Crystal, Space group, Theory, Volume per atom [Å³ per atom], expt.
monoclinic LaLuY2O6, "Cm, no. 8", r2SCAN, 14.1, -
β-diantimony tetroxide, "C2/c, no. 15", PBEsol, 12.8, volume 12.66 Å³/atom (diffraction)
rhombohedral cesium hexafluoroarsenate, "R-3, no. 148", PET-MAD-S 1.6 (machine-learned potential), 16.8, -
normal spinel zinc orthostannate, "Fd-3m, no. 227", rigid-ion Morse (force field), 11.2, -
monoclinic bismuth antimonide, "P2/m, no. 10", PBEsol, 32.5, -
h-tungsten(VI) oxide, "P6/mmm, no. 191", r2SCAN, 14.9, volume 14.99 Å³/atom (diffraction)
chalcopyrite silver gallium telluride, -, PBE, 31.6, volume 29.51 Å³/atom (diffraction)
orthorhombic ordered TiW0.5Mo0.5Si2, "Pmm2, no. 25", vdW-DF-C09, 14.6, -
monoclinic lithium zinc germanate, "C2/m, no. 12", rigid-ion Morse (force field), 8.8, -
chalcopyrite zinc tin phosphide, -, PBEsol, 22.3, -
rhombohedral HfGe2N4, "R3m, no. 160", SevenNet-l3i5 (machine-learned potential), 11.6, -
rhombohedral Al3InSb3N, "R3m, no. 160", PBE, 25.1, -
trigonal CdZn2SSe2, "P3m1, no. 156", Stillinger-Weber (force field), 23.5, -
monoclinic zirconium(IV) sulfide, "P21/c, no. 14", MACE-MPA-0 (machine-learned potential), 20.5, -
monoclinic Y3ScGaInN6, "Cm, no. 8", PBEsol, 12.8, -
Ru3RhAl4, Im-3m, PET-MAD-S 1.6 (machine-learned potential), 13.3, -
trigonal ordered In0.5Al0.5N, "P3m1, no. 156", optB88-vdW, 13.4, -
trigonal SrAl2Si2, "P-3m1, no. 164", PBE, 22.8, -
orthorhombic ordered Y2Se0.5S0.5Te2, "Imm2, no. 44", LDA, 32.8, -
tetragonal CaSn3SeS3, "P4/mmm, no. 123", MACE-MPA-0+D3(BJ) (machine-learned potential), 24.6, -
monoclinic ordered Pd3PtGe0.5Si3.5, "Pm, no. 6", PBEsol, 14.8, -
monoclinic ordered In0.75Ga0.25P0.25Sb0.25As0.5, "Pm, no. 6", LDA, 26.6, -
CrCoCu, Imm2, PBEsol, 10.7, -
LiAu, R-3m, PBE, 15.2, -
rhombohedral ordered CdSe0.25Te0.75, "R3m, no. 160", PET-MAD-S 1.6 (machine-learned potential), 33.6, -
In2Ga3AlSb3As3, Cm, PBEsol, 27.3, -
WSSe, P3m1, PET-OMat-S+D3(BJ) (machine-learned potential), 18.8, -
GeF2, P41212, PBEsol, 15.9, GeF2 (P212121): volume 16.73 Å³/atom (diffraction)
monoclinic potassium chromium trifluoride, "C2/m, no. 12", PET-OMat-S (machine-learned potential), 15.5, volume 14.55 Å³/atom (diffraction)
W3Ge2Si4, C2/m, LDA, 13.7, -
InAl3Ga2N6, P1, PET-MAD-S 1.6+D3(BJ) (machine-learned potential), 11.4, -
antiferrodistortive STO, -, r2SCAN, 12.0, volume 11.84 Å³/atom (diffraction)